Simulation summary

- tetragonal Ga2CO (P-4m2): HISS maximum zone-centre phonon frequency ω_max of the modelled cell 806.7 cm-1
- MgCu2-type Ni2Sc: mBEEF V/N 13 Å³/atom; vs experimental value: volume = 13.72 Å³/atom (diffraction)
- orthorhombic Pt2CaBaO6 (Amm2): LDA electron effective mass m* 1.33 mₑ
- Cu2In2SO3 (Cm): r2SCAN (remark: doubtful: the cells may differ in a second way, such as a distortion that only some of them made, so their differences needn't come from the stated change) ΔEf -1.0 eV per atom